Formula  Symmetry  Case  Method  Remark  net spin moment [μ_B/atom]  measured
CrGeO4  I41md  (110) surface, 4.4 Å film  DFT (LDA)  -  0.33  -
Y2CuS2Te2O14  P-1, #2  -  hybrid DFT (HSE06)  -  0.05  -
Sc3NiIn2  P4/mmm, #123  -  WC  doubtful: a missing or small moment may come from starting with too little spin, or none  0.00  -
EuHg (110)  Pm-3m, #221  13.4 Å film  hybrid DFT (HSE06)  -  3.63  -
PbMn2Br6  C2/m, #12  sheet, 2 layers  rVV10  -  1.11  -
Fe2Ga2S5  P63/mmc, #194  -  rVV10  not the ground state  0.73  -
Fe2Co3Ga  P2/m  -  DFT-PBEsol  -  1.59  -
CmPd3  -  (111) film, about 7 Å thick, with Zr for the outermost Cm  DFT (LDA)  -  0.58  -
TiVO4 (110)  Pmc21, #26  10.4 Å film  hybrid DFT (HSE06)  -  0.17  -
RbMoPO5Cl  P4/nmm, #129  -  DFT-PBEsol  -  0.11  -
Heusler Co2MnGa  Fm-3m  -  hybrid DFT (HSE06)  -  1.54  net moment = 1.02 μB/atom (at 5 K, by SQUID magnetometry, on a single crystal)
V2Pt3Zn  P4/mmm  (101) surface, 10.6 Å film  SOGGA  -  0.12  -
CoAg3Cu2  P3m1  (11-20) surface, 8.2 Å film  DFT-PBEsol  -  0.28  -
CoTeMoO6  P21212, #18  -  HISS  not the ground state  0.33  -
La2Fe3  P-3m1  (10-10) surface, 3.5 Å film  hybrid DFT (HSE06)  -  1.12  -
FeSb2O6 (100)  P42/mnm, #136  4.7 Å film  DFT (r2SCAN)  -  0.46  -
RbUAuSe3  Cmcm  -  DFT (LDA)  -  0.33  -
Fe2Ge  -  (110) film, about 11 Å thick, with Co for the outermost Fe  BEEF-vdW  -  1.28  -
CoPtNi2 (100)  I4/mmm, #139  3.6 Å film  optB88-vdW  -  0.95  -
BaIrGeO6  P312  -  DFT (LDA)  not the ground state  0.14  -
TlCrO2Cl2  Pmm2  sheet, 2 layers  rVV10  -  0.50  -
NbMnRu2  C2/m, #12  -  DFT-PBEsol  -  0.94  -
NbCo3  -  (0001) film, about 14 Å thick, with Cu for the outermost Co  vdW-DF2  -  0.11  -
NpB12 (001)  Fm-3m, #225  11.1 Å film  DFT-PBEsol  doubtful  0.27  -
EuH2  Pnma  -  mBEEF  -  2.33  -
Ca4FeO5 (100)  I4/m, #87  11.0 Å film  hybrid DFT (HSE06)  -  0.40  -
CrSCl  P3m1, #156  -  r2SCAN+rVV10  -  1.00  -
PdFe2Cu2Ni2  P-1, #2  -  r2SCAN+rVV10  -  1.10  -
MoInO4  Cmmm  (010) surface, 13.6 Å film  r2SCAN+rVV10  -  0.17  -
MnNi3Zn2  P-3m1  (10-10) surface, 7.0 Å film  DFT-PBEsol  -  0.73  -
LaCoNiAs2 (100)  I-4m2, #119  8.1 Å film  DFT (r2SCAN)  -  0.24  -
AmP  Fm-3m, #225  -  HSEsol  -  3.00  -